DFT results

Mg2CaGe2 (No. 139) by PET-OMat-S (machine-learned potential) → K_0 46 GPa
monoclinic hafnium oxide by HSE06 → cell parameter a 5.097 angstrom, b lattice parameter 5.147 angstrom, c lattice constant 5.267 angstrom, density 10.26 g/cm^3, mean NN distance 2.065 angstrom, ∠(a, c) of the conventional cell 99.62 deg; vs lab value: a = 5.116, b = 5.172, c = 5.295 Å (on the paper's own axes), density 10.108 g/cm³ (monoclinic, baddeleyite type, 298 K, X-ray density)
Mg3BN3 (P4/mmm), +2% biaxial strain in the (001) plane by mBJ → median of the energy distribution of optical transitions 8.748 eV
RhPtNiGa (F-43m), +0.75% biaxial strain in the (110) plane by PET-OMat-S (machine-learned potential) → E_strain 1.413 meV per atom, avg. in-plane stress (+ = tension) 2.194 GPa
Ni2Co4Al3 (P-3m1) by r²SCAN → total magnetic moment per atom 0.73 μ_B/atom
Ba3Cr2O8 (R-3m) by SevenNet-0 (machine-learned potential) → mean atomic volume 16.4 A^3/atom; vs lab value: volume 15.68 Å³/atom (296 K, diffraction)
γ-tellurium dioxide (No. 19), under uniaxial strain of +1% in the [001] direction by PBEsol → calculated direct band gap 2.972 eV; vs lab value: unstrained TeO2 (alpha-TeO2 (paratellurite), P41212): smallest direct gap 3.79 eV (powder, diffuse reflectance spectroscopy)
FeSrBa2Se6 (No. 87) by PBEsol → density of states N(E) averaged over approximately E_F ± 0.2 eV 0.272 states/eV per atom, spin polarization near the Fermi level -64.42 %, largest single-site spin moment (m_max) 3.056 Bohr magnetons
Sn2NbS2Se4 (No. 156) by rev-vdW-DF2 → enthalpy of formation -0.40 eV atom⁻¹
stibnite Sb2S3 (Pnma), +0.75% shear strain between [001] and [010] by r2SCAN+D3(BJ) → directional harmonic mean hole mass ⟨1/m_h*⟩⁻¹ 0.652 mₑ, E_strain 0.138 meV per atom, τ_shear 0.243 GPa
YCrFeCoC (Pmmm), -4.5% biaxial strain in the (001) plane by LDA (remark: doubtful) → mean atomic volume 10.9 A^3/atom
Sn3Ti2S5Se5 (No. 8) by rev-vdW-DF2 → mean atomic volume 23.2 A^3/atom